Computed values

Compound	Space group	Case	Functional	Remark	Result	expt.
V7MnO12	R-3	-	PBE+U	-	net magnetization 0.90 μB per atom	-
orthorhombic Cr₂MoN₄Ti	#25	-	SevenNet-0 (machine-learned potential)	without LO-TO splitting	maximum zone-center phonon frequency (no LO-TO splitting) 604 cm-1	-
hexagonal hafnium diboride	-	+1.6% uniaxial strain along [0001], other dimensions held	LDA (VWN)	-	electronic density of states near the Fermi level (within about 0.2 eV) 0.101 states/eV per atom	-
hexagonal Ge₂Ir₃La	#191	+3% uniaxial strain along [1-100]	GGA-PBEsol	without LO-TO splitting	maximum zone-center phonon frequency (no LO-TO splitting) 271 cm-1	-
h-BN	P63/mmc	-	GW (G₀W₀@PBE)	-	calculated smallest valence-to-conduction band gap at the same k-point 5.146 eV	BN (hexagonal (layered), P63/mmc): smallest direct gap 6.42 eV (film, 300 K, photocurrent excitation spectroscopy)
Sr2TiSnO6	P4/mmm	-	r²SCAN	doubtful	me* 0.70 mₑ	-
tetragonal AuLiSb	#131	-	r²SCAN	-	volume 22.3 Å^3/atom	-
orthorhombic ordered AlAs₀.₇₅Sb₀.₂₅	#25	-	GGA-PBEsol	-	ρ_calc 3.865 g/cm³; a 4.105 angstrom; b lattice parameter 8.220 angstrom; c lattice constant 5.786 angstrom; average Al-site bond length (4 nearest neighbors) 2.514 angstrom	-
orthorhombic Mn₃Na₂O₈Sn	#36	-	PBE+U	-	volume 12.0 Å^3/atom	-
germanium monotelluride (GeTe)	-	2D sheet, -3% biaxial strain in its plane	GGA-PBEsol	-	E_vac − E_VBM 3.61 eV	-
tetragonal Al₂HfO₆Sr	#123	-	GGA-PBEsol	-	me* 0.55 mₑ	-
rhombohedral C₃Zn₄	#166	-	DFT-LDA	-	calculated band gap 0.00 eV	-
trigonal CSi₃	#156	+2.4% biaxial strain in the (0001) plane	r²SCAN	-	volume 15.3 Å^3/atom	-
full-Heusler AlFe₂Nb	#225	-1.5% biaxial strain in the (001) plane	GGA-PBE	-	strain energy per atom 8.432 meV atom⁻¹; average in-plane stress (tensile positive) -6.748 GPa	-
SnSi2O6	C2	on the lattice of TiSi2O6	HSE	-	calculated band gap 5.21 eV	-
tetragonal lead ferrotantalate (Pb₂FeTaO₆)	#123	+5.4% shear strain between [110] and [001]	r²SCAN	not the ground state	electronic density of states near the Fermi level (within about 0.2 eV) 0.101 states/eV per atom; degree of spin polarisation around EF -56.50 %; maximum spin magnetic moment on a single atom 4.025 μB	unstrained Pb2FeTaO6 (alloy, R3m): ordered moment 3.08 μB (for Fe, 10 K, neutron powder diffraction)